First-principles data

HfTi3O8 in P-4m2, +1% biaxial strain in the (100) plane by r²SCAN → calculated band gap 2.66 eV
Pb3CaSr2O9 in Cmmm by LDA → calculated band gap 0.00 eV
PbZrBa2O6 in P4/mmm by HSE06@PBE → calculated band gap 1.48 eV
GeSiO4 in Cmmm by optB88-vdW → calculated band gap 2.60 eV
Al2NiPt in Pmn21, -1.5% [010] uniaxial strain by GGA-PBE → calculated band gap 0.00 eV
NbScBa4Se8 in C2/m by GGA-PBEsol → calculated band gap 0.00 eV
ZnMgSSe in P3m1 by HSE06@PBE → calculated band gap 3.15 eV
SnWS4 in Imma by GGA-PBEsol → calculated band gap 0.00 eV
Mo2TiHfS8 in C2/m by HSE06 → calculated band gap 0.00 eV
Sn2Ag3Ni3 in Pm, biaxially strained by +2.4% in the (001) plane by WC → calculated band gap 0.00 eV
AlInGa2P4 in P3m1 by PBE0 → calculated band gap 2.39 eV
Sn2Fe3Mn3 in P-6m2 by r²SCAN → calculated band gap 0.00 eV
Al3GaO6 in Cm by GGA-PBE → calculated band gap 3.92 eV; vs observed: Al3GaO6 (alloy, R-3c): band gap 7.88 eV (film, XPS energy-loss onset)
ZnSiN2 in P3m1, biaxially strained by +0.75% in the (0001) plane by HSE06@PBE → calculated band gap 2.16 eV
MgO in Fm-3m, +1.2% biaxial strain in the (001) plane by PBE0@PBE → calculated band gap 6.73 eV; vs observed: unstrained MgO (Fm-3m): band gap 7.7 eV (direct, optical)
rock-salt MgS in Fm-3m by PBE+D3(BJ) → calculated band gap 2.68 eV
SnSi5C6 in R3, biaxially strained by +1.6% in the (0001) plane by HSE06@PBE (remark: doubtful: the k-points may have missed a band edge, or a crossing of bands) → calculated band gap 3.41 eV
zinc-blende GaSb by HSE06 → calculated band gap 0.26 eV; vs observed: band gap 0.81 eV (zinc blende, 0 K, low-temperature photoluminescence)
Ga4P3As in Cm, +3% [010] uniaxial strain by HSE06@PBE → calculated band gap 1.69 eV; vs observed: GaP0.75As0.25 (alloy, F-43m): band gap 2.12 eV (300 K, indirect, single-crystal epitaxial film, optical measurement)
Si9Ge3N16 in P1, biaxially strained by -0.5% in the (100) plane by HSE06@PBE → calculated band gap 5.37 eV
V2TiWSi4 in Pmm2 by WC → calculated band gap 0.00 eV
Ga2TeSe in P3m1 by GGA-PBEsol → calculated band gap 0.24 eV; vs observed: GaTe0.5Se0.5 (alloy, monoclinic, C2/m): band gap 1.8 eV (nanostructure, photoluminescence)
Cu7AgO4 in C2/m by GW (G0W0 from PBEsol) → calculated band gap 1.05 eV
CuPt-ordered Ga2PAs in R3m by HSE06@PBE → calculated band gap 1.48 eV; vs observed: Ga2PAs (alloy, F-43m): band gap 2.0 eV (300 K)
LuCsS2O8 in C2/m by HSE06 → calculated band gap 7.30 eV
Bi7AsS4 in P3m1 by r2SCAN+rVV10 → calculated band gap 0.00 eV
TiPbO3 in R3m by GW (G0W0 from PBE) → calculated band gap 4.09 eV
Ti3HfSe6S2, two-dimensional (2D) nanosheet by GGA-PBEsol → calculated band gap 0.00 eV
MgZnO2 in R-3m by HSE06@PBE → calculated band gap 4.81 eV; vs observed: MgZnO2 (alloy, P63mc): band gap 4.5 eV (film)
Pb3S2Se in I4/mmm, +0.5% [001] uniaxial strain by GGA-PBE → calculated band gap 0.40 eV
ZrCdO2Se in P4/mmm by GGA-PBEsol → calculated band gap 0.00 eV
Pb2HfSnO6 in Pmm2 by GGA-PBEsol → calculated band gap 2.65 eV